Computed values

HfZrO4 in Pc, (010) surface, 10.0 Å film by DFT (LDA) -> surface energy 2.15 J/m²
1T-TiS2, neutral native titanium interstitial, 27-atom host supercell, Ti-rich regime by DFT-PBEsol (remark: doubtful: it includes the strain energy of another functional's geometry) -> formation energy -3.20 eV
AlBN2, (11-20) film, ~7 Å thick, outermost N replaced by P by HSE06@PBE -> ionization energy 6.06 eV
AgCuAl2 (100) in Imm2, no. 44, film 8.7 angstroms in thickness by DFT-r2SCAN -> density of states within about 0.2 eV of the Fermi level 0.387 states/eV per atom
Cd3ZnS2Se2 in P1, no. 1, neutral zinc monovacancy, 32-atom simulation cell, with respect to the elemental phases by PBE+D3(BJ) (remark: doubtful: it includes the strain energy of another functional's geometry) -> formation energy 3.62 eV
orthorhombic Cu2GeSe3 (010), film 17.8 angstroms in thickness by DFT-r2SCAN (remark: doubtful: it includes the strain energy of another functional's geometry) -> surface energy 0.31 J/m²
Ba2ScTaO6 in P4/mmm, no. 123, neutral oxygen monovacancy (next to 2 Sc), 30-atom simulation cell, with respect to the elemental phases by DFT-r2SCAN -> formation energy 5.90 eV
SnO2 in P3221 by DFT (LDA) -> volume 15.4 Å³ per atom; vs measured: SnO2 (P42/mnm): volume = 11.91 Å³/atom (diffraction)
InGaAl2O6 in Cm, no. 8 by DFT-PBEsol -> hole mass (harmonic mean over directions) 2.961 m_e
Al2AsBi in P3m1, (11-20) surface, 10.7 Å film by B3LYP -> computed smallest direct gap 1.813 eV
Ga2TeSe in P6_3mc, no. 186, neutral selenium monovacancy, 32 atoms/cell by PBE0@PBE -> computed widest gap near the Fermi level 1.079 eV, computed gap between filled and empty levels 1.079 eV; vs measured: GaTe0.5Se0.5 (alloy, monoclinic, C2/m): band gap = 1.8 eV (nanostructure, photoluminescence)
In2GaAlO6 in R3, no. 146, neutral antisite indium on the aluminum sublattice, 40-atom simulation cell, with respect to the elemental phases by DFT-PBE (remark: doubtful) -> formation energy 3.80 eV
Ga2PSb in P-4m2 by DFT-PBEsol -> lattice constant a 4.088 Å, lattice constant c 23.04 Å
AlSb in F-43m, no. 216 by CHGNet 0.3.0+D3(BJ) (machine-learned potential) -> volume 28.8 Å³ per atom; vs measured: volume = 28.86 Å³/atom (diffraction)
GeSb2SeTe3 in R3m, sheet, 2 layers by rev-vdW-DF2 -> mean distance to the nearest neighbour 2.935 Å, height between the outermost atoms 24.72 Å, mean spacing of the layers 13.71 Å
In3GaN4 in C2/m, no. 12 by DFT-PBEsol -> mean distance from Ga to its 6 nearest neighbours 2.198 Å
AlCu in P4/mmm, no. 123 by DFT-PBE -> density of states within about 0.4 eV of the Fermi level 0.292 states/eV per atom
WN, (10-10) film, around 8 Å in thickness by PW91 -> density of states within about 0.2 eV of the Fermi level 0.514 states/eV per atom
InGaMgO4 in R3m, (11-20) surface, 8.4 Å film by DFT-r2SCAN -> electron affinity 3.84 eV
La6GaAs in P4/mmm, no. 123, silicon-on-arsenic substitution, on 1 of 4 sublattice sites by optB88-vdW (remark: doubtful: it includes the strain energy of another functional's geometry) -> substitution energy 1.17 eV
Hf2ZrTiS8, sheet by DFT-HSE06 -> ionization energy 6.73 eV
CaGaN (100) in P4/nmm, no. 129, film 8.8 angstroms in thickness by DFT-PBEsol -> surface energy 1.24 J/m²
LaYTa2O8 in Cm by DFT-PBEsol -> energy of mixing from LaTaO4 and YTaO4 in the C2/m structure 11.27 meV/atom
W5Mo (010) in Cmmm, no. 65, film 9.0 angstroms in thickness by DFT-PBE -> density of states within about 0.2 eV of the Fermi level 0.714 states/eV per atom
HgTe, (110) film, ~7 Å thick, outermost Te replaced by Se by DFT-r2SCAN -> computed smallest direct gap 0.662 eV
AlB2P3 in P3m1, no. 156, silicon-on-boron substitution (site 1 of 2), on 1 of 8 sublattice sites by optB86b-vdW -> computed gap between filled and empty levels 0.000 eV
cubic BaZrO3 in Pm-3m, no. 221 by rSCAN -> computed widest gap near the Fermi level 3.750 eV, computed gap between filled and empty levels 3.750 eV; vs measured: band gap = 5.3 eV (cubic perovskite)
BP in Fmm2, no. 42, sheet, 1 monolayer by DFT (LDA) -> computed smallest direct gap 0.801 eV; vs measured: BP (F-43m): smallest direct gap = 4.25 eV (film, photo- and electroreflectance)
TaSi3C4 in P3m1, no. 156, neutral tantalum monovacancy, 32-atom simulation cell, with respect to the elemental phases by MS2 (remark: doubtful: it includes the strain energy of another functional's geometry) -> formation energy 3.44 eV
Hf2ZrTiN4Br4 in Fmm2, no. 42, sheet, number of layers: 2 by PBE+D3(BJ) -> cleavage energy 0.27 J/m²
wurtzite GaP (11-20), film 9.6 angstroms in thickness by DFT (LDA) -> computed smallest direct gap 1.794 eV; vs measured: GaP (wurtzite, P63mc): band gap = 2.13 eV (nanostructure, 4 K)
ZrTaIr2Si2 (100) in Pmn2_1, no. 31, film 3.9 angstroms in thickness by DFT-PBEsol -> work function 4.18 eV